First-principles data

SevenNet-0 (machine-learned potential) predicts that Sc<sub>4</sub>N in Cmce, No. 64 (remark: doubtful: it relaxed to a cell whose proportions differ from the given one's by over 8%) has a lowest q = 0 optical phonon frequency ν<sub>opt</sub> (minus sign if imaginary) of -54.53 cm-1.
PET-MAD-S 1.6 (machine-learned potential) gives ordered Mg<sub>0.75</sub>Hg<sub>0.25</sub>TiN<sub>2</sub> in P1, No. 1 a lowest q = 0 optical phonon frequency ν<sub>opt</sub> (minus sign if imaginary) of 76.64 cm-1.
SevenNet-l3i5 (machine-learned potential) predicts that MgSrS<sub>2</sub>O<sub>8</sub> in R-3, No. 148 has a lowest q = 0 optical phonon frequency ν<sub>opt</sub> (minus sign if imaginary) of 82.35 cm-1.
PBEsol gives thallium hexachlorostannate (Tl<sub>2</sub>SnCl<sub>6</sub>) in Fm-3m, No. 225 (+1.5% biaxial strain in the (001) plane) a lowest q = 0 optical phonon frequency ν<sub>opt</sub> (minus sign if imaginary) of -36.94 cm-1, an average ε<sub>∞</sub> of 3.994 and a directionally averaged long-wavelength refractive index of 1.999. In the lab, unstrained Tl2SnCl6 (Fm-3m) shows a refractive index of 1.886 (powder, at 589 nm, grain immersion in white light).
PBEsol gives Al3B3Sb4As2 in P3m1 a lowest q = 0 optical phonon frequency ν<sub>opt</sub> (minus sign if imaginary) of 31.65 cm-1.
r2SCAN+D3(BJ) gives C<sub>10</sub>H<sub>6</sub>Tl<sub>2</sub>F<sub>4</sub>N<sub>4</sub> in C2/m, No. 12 (at 2 GPa) a lowest q = 0 optical phonon frequency ν<sub>opt</sub> (minus sign if imaginary) of 21.24 cm-1.
r2SCAN gives NaH<sub>6</sub>PO<sub>6</sub> in P2<sub>1</sub>2<sub>1</sub>2<sub>1</sub>, No. 19 a lowest q = 0 optical phonon frequency ν<sub>opt</sub> (minus sign if imaginary) of 61.94 cm-1, an average ε<sub>∞</sub> of 2.163 and a directionally averaged long-wavelength refractive index of 1.471. In experiments on it, the refractive index is 1.4629 (orthorhombic, single listed value).
MACE-MPA-0+D3(BJ) (machine-learned potential) predicts that MgCu<sub>2</sub>GeTe<sub>4</sub> in I-4, No. 82 has a lowest q = 0 optical phonon frequency ν<sub>opt</sub> (minus sign if imaginary) of 45.57 cm-1.
PET-OMat-S (machine-learned potential) predicts that Cu<sub>3</sub>ScP<sub>2</sub> in P-3m1, No. 164 has a lowest q = 0 optical phonon frequency ν<sub>opt</sub> (minus sign if imaginary) of 83.32 cm-1.
rVV10 predicts that C4Te6 in P21/c (at 2 GPa) has a lowest q = 0 optical phonon frequency ν<sub>opt</sub> (minus sign if imaginary) of 31.16 cm-1.
PET-OMAD-S (machine-learned potential) gives ordered NaIn<sub>0.5</sub>Ga<sub>0.5</sub>Te<sub>2</sub> in I-42m, No. 121 a lowest q = 0 optical phonon frequency ν<sub>opt</sub> (minus sign if imaginary) of 29.89 cm-1.
PBEsol gives Mg<sub>2</sub>SnF<sub>6</sub> in P-62m, No. 189 (+1% uniaxial strain along [0001]) a lowest q = 0 optical phonon frequency ν<sub>opt</sub> (minus sign if imaginary) of 64.41 cm-1, an average ε<sub>∞</sub> of 2.578, a directionally averaged long-wavelength refractive index of 1.605 and a n<sub>e</sub> − n<sub>o</sub> of 0.028.
SevenNet-0 (machine-learned potential) predicts that BeCaNH in P3m1, No. 156 has a lowest q = 0 optical phonon frequency ν<sub>opt</sub> (minus sign if imaginary) of 272.7 cm-1.
MACE-MPA-0 (machine-learned potential) predicts that Nb<sub>2</sub>BaCu<sub>2</sub>O<sub>7</sub> in I4/mmm, No. 139 has a lowest q = 0 optical phonon frequency ν<sub>opt</sub> (minus sign if imaginary) of -117.3 cm-1.
PET-OMat-S (machine-learned potential) gives SrPt2Zn3 in P6/mmm a lowest q = 0 optical phonon frequency ν<sub>opt</sub> (minus sign if imaginary) of 75.62 cm-1.
MACE-MPA-0+D3(BJ) (machine-learned potential) predicts that TlKC<sub>2</sub>O<sub>6</sub> in R-3, No. 148 has a lowest q = 0 optical phonon frequency ν<sub>opt</sub> (minus sign if imaginary) of 82.75 cm-1.
SevenNet-0 (machine-learned potential) predicts that BiAuCa in P6<sub>3</sub>/mmc, No. 194 has a lowest q = 0 optical phonon frequency ν<sub>opt</sub> (minus sign if imaginary) of -38.67 cm-1.
PET-OMAD-S (machine-learned potential) predicts that AlIn<sub>6</sub>Sb<sub>7</sub> in R3m, No. 160 has a lowest q = 0 optical phonon frequency ν<sub>opt</sub> (minus sign if imaginary) of 21.03 cm-1.
LDA gives ZnAg<sub>2</sub>Si<sub>2</sub> in C2/m, No. 12 a lowest q = 0 optical phonon frequency ν<sub>opt</sub> (minus sign if imaginary) of 57.76 cm-1.
LDA predicts that Li4HF3 in Pm-3m has a lowest q = 0 optical phonon frequency ν<sub>opt</sub> (minus sign if imaginary) of 239.2 cm-1.
MACE-MPA-0 (machine-learned potential) gives Pt<sub>5</sub>Mo in P-62m, No. 189 a lowest q = 0 optical phonon frequency ν<sub>opt</sub> (minus sign if imaginary) of 72.45 cm-1.
GFN1-xTB (tight binding) gives ordered Si<sub>0.5</sub>Ge<sub>0.5</sub> in P-6m2, No. 187 (+1.5% biaxial strain in the (10-10) plane, other dimensions held) a lowest q = 0 optical phonon frequency ν<sub>opt</sub> (minus sign if imaginary) of 52.44 cm-1.
PBEsol gives Ga<sub>2</sub>Zn<sub>4</sub>La in Cmmm, No. 65 a lowest q = 0 optical phonon frequency ν<sub>opt</sub> (minus sign if imaginary) of 40.92 cm-1.
PET-MAD-S 1.6 (machine-learned potential) predicts that Rb2MgGeS4 in I-42m has a lowest q = 0 optical phonon frequency ν<sub>opt</sub> (minus sign if imaginary) of 55.42 cm-1.